- NbFeCoSi (#216): BEEF-vdW elastic constant C12 181.0 GPa, elastic constant C44 97.32 GPa, maximum site-projected spin moment 1.127 Bohr magnetons, ν (Hill average) 0.341, polycrystalline longitudinal sound velocity 6.435 km/s, transverse acoustic velocity vT in polycrystalline form 3.159 km/s
- CsRbLi4BiSb (#25): SevenNet-l3i5+D3(BJ) (machine-learned potential) (remark: doubtful: it relaxed to a cell whose proportions differ from the given one's by over 8%) Debye temperature derived from elastic moduli 158.4 K
- CsRb3Pb4I12 (#6): AM05 directional harmonic mean hole mass ⟨1/mh*⟩⁻¹ 0.761 m0
- HgGa2Se2Te2 (C2): PET-OMat-S (machine-learned potential) atomic volume 31 Å³/atom
- Ga2Al2P3As (P3m1): r²SCAN (remark: without LO-TO splitting) highest Γ-point phonon frequency 451 cm⁻¹
- PdSe (P42/mmc): LDA atomic volume 21 Å³/atom; vs experimental value: PdSe (P42/mbc): volume 19.50 Å³/atom (153 K, diffraction)
- ordered AlSb0.5As0.5 (#115): HSE06 calculated VBM–CBM gap 1.3 eV
- full-Heusler LuPd2Sn, +2.25% [001]/[110] shear strain: WC electronic density of states near the Fermi level (within about 0.2 eV) 0.440 states/eV per atom, mean Fermi velocity ⟨vF⟩ 5.732 10⁵ m/s
- GaBF4 (I-42m): PBEsol CBM effective mass 0.84 m0
- Ti4PtAg (#65): PBEsol electronic density of states near the Fermi level (within about 0.2 eV) 0.802 states/eV per atom, Voigt–Reuss–Hill shear modulus 56.39 GPa, Young's modulus (Voigt–Reuss–Hill average) 150.6 GPa, ν (Hill average) 0.336, polycrystalline longitudinal sound velocity 5.160 km/s, transverse acoustic velocity vT in polycrystalline form 2.567 km/s
- Ba2LaTaO6 (C2/m), -2% biaxial strain in the (001) plane: r2SCAN+D3(BJ) (remark: without LO-TO splitting) highest Γ-point phonon frequency 802 cm⁻¹
- NaScS2 (#160): PBEsol bulk elastic modulus 55 GPa
- ReNi5 (#189): r²SCAN formation enthalpy 0.0 eV/atom
- ordered In0.25Al0.75Sb (#25), uniaxial [100] strain of -1.6%: HSE06 calculated VBM–CBM gap 1.4 eV
- RhPt3 (Pmmm): PBEsol electronic density of states near the Fermi level (within about 0.2 eV) 1.837 states/eV per atom, mean Fermi velocity ⟨vF⟩ 3.220 10⁵ m/s, Drude plasma energy ħω_p averaged over directions 7.895 eV, (ρλ)_avg over directions 3.521 10⁻¹⁶ Ω m²
- YScInN3 (#156): PET-OMAD-S (machine-learned potential) elastic constant C44 80.40 GPa, ν (Hill average) 0.266, polycrystalline longitudinal sound velocity 6.947 km/s, transverse acoustic velocity vT in polycrystalline form 3.924 km/s, Debye temperature derived from elastic moduli 558.0 K
- CaNiAu (#74): PET-OMat-S (machine-learned potential) formation enthalpy -0.5 eV/atom
- BaMg2Ag4 (I4/mmm): PET-OMAD-S (machine-learned potential) bulk elastic modulus 52 GPa
- CrRh2 (#12): PBEsol+DMFT long-time d-shell moment in the paramagnet (maximum over sites) 0.841 Bohr magnetons, max. d-shell μ_inst 2.296 Bohr magnetons, mass enhancement m*/m 1.522
- CdAl4P4Se (#160): MACE-MPA-0 (machine-learned potential) Voigt–Reuss–Hill shear modulus 34.38 GPa, Young's modulus (Voigt–Reuss–Hill average) 90.55 GPa, elastic constant C11 140.1 GPa, elastic constant C12 57.96 GPa, elastic constant C13 49.44 GPa, elastic constant C33 148.6 GPa
- Hf3CN2 (P-62m), on the lattice of Nb3CN2: HSE06 electronic density of states near the Fermi level (within about 0.2 eV) 0.471 states/eV per atom
- HgZn3STe3 (#156): revPBE0 atomic volume 29 Å³/atom
- Be2Zr (P6/mmm): HSE06 calculated VBM–CBM gap 0.0 eV
- Ta5Pt (#65): PET-OMat-S (machine-learned potential) formation enthalpy -0.2 eV/atom
- LaScS2 (#166): PBEsol electronic density of states near the Fermi level (within about 0.2 eV) 0.499 states/eV per atom, mean Fermi velocity ⟨vF⟩ 5.953 10⁵ m/s, Voigt–Reuss–Hill shear modulus 48.65 GPa, Young's modulus (Voigt–Reuss–Hill average) 125.1 GPa, elastic constant C11 154.4 GPa, elastic constant C12 45.14 GPa
- AuS2I (#20): r2SCAN+D4 CBM effective mass 0.45 m0
- LiBa2CuO4 (#123): HSEsol (remark: doubtful) CBM effective mass 1.23 m0
- Nb4CuIn (#97): WC electronic density of states near the Fermi level (within about 0.2 eV) 0.874 states/eV per atom
- LiCuGa2O4 (#187): WC CBM effective mass 0.35 m0
- K2SiGeH6 (Pm): PBEsol atomic volume 16 Å³/atom
- ditantalum silicide (#140), uniaxial [100] strain of +1.2%: HISS (remark: without LO-TO splitting) highest Γ-point phonon frequency 455 cm⁻¹
- LaMoN3 (#26), uniaxial [010] strain of +1.6%: r²SCAN longest Mo bond length in the first coordination shell 1.998 Å